Formula; Symmetry; System; Functional; Remark; Calculated band-gap energy [eV]; observed
As3In5P2; No. 8; under 6 GPa pressure; HSE06 hybrid DFT; -; 1.2; As3In5P2 (alloy, F-43m): band gap 0.79 eV (film, 77 K, photoluminescence)
BaMn2Sb2; No. 139; +3% [100] uniaxial strain; HSE06 hybrid DFT; not the ground state; 0.0; unstrained BaMn2Sb2 (tetragonal ThCr2Si2-type, I4/mmm): band gap 0.41 eV (four-probe electrical resistivity)
BaBiCdF; No. 129; -; AK13; -; 0.7; -
Sn4SeTe3; R-3m; on the lattice of Pb4SeTe3; r2SCAN+rVV10; -; 0.2; -
Mg4O5Zn; No. 12; -; SG4; -; 3.4; -
AsAuCs2; No. 63; -0.75% biaxial strain parallel to (001); DD-RSH-CAM; -; 1.8; -
PbSnTe4Zn2; No. 12; -; DFT-LDA; -; 0.0; -
Ti4C; I41/amd; -; DFT (PBEsol); -; 0.0; -
AlHO3Sr2; No. 107; +1.5% biaxial strain parallel to (110); HSE06 hybrid DFT; -; 5.2; -
AgPd2W; No. 123; under biaxial strain of +1.5% in the (001) plane, other dimensions fixed; rMS-RPBEl; -; 0.0; -
K2GeAs2; Ibam; -; GW (G₀W₀@r2SCAN); -; 2.0; -
Se3TeTiW; No. 156; -; DFT-LDA; -; 0.0; -
Hf2S4Se4TaV; No. 12; -; HSE06+D3(BJ); doubtful; 0.3; -
Ba4CaTe5; No. 139; +2.4% biaxial strain parallel to (110); HSE06 hybrid DFT; -; 2.3; -
AlNbW; No. 74; -; LDA (VWN); -; 0.0; -
hafnium orthosilicate; No. 113; -; GW (G₀W₀@HSE06); -; 5.5; HfSiO4 (amorphous): band gap 6.0 eV
Al3PSb2; No. 25; using the Ga3PSb2 cell parameters; CAM-B3LYP; -; 3.7; -
Hg2SnGeAs4; I-4; -; DFT (PBEsol); -; 0.0; -
Ru6SiZn; No. 123; using the Fe6ZnSi cell parameters; r2SCAN meta-GGA; -; 0.0; -
Rh2In3Sn; Fmm2; -; r2SCAN meta-GGA; -; 0.0; -
Ca2CuGaRh; No. 44; under 0.5 GPa pressure; HSE06 hybrid DFT; -; 0.0; -
Cd2MgS2Se2Zn; No. 6; -; HSE06 hybrid DFT; -; 2.1; -
S5TeZn6; No. 8; +1% [010] uniaxial strain; DD-RSH-CAM; -; 2.3; -
TiW2Pt; Ama2; -; HISS; -; 0.0; -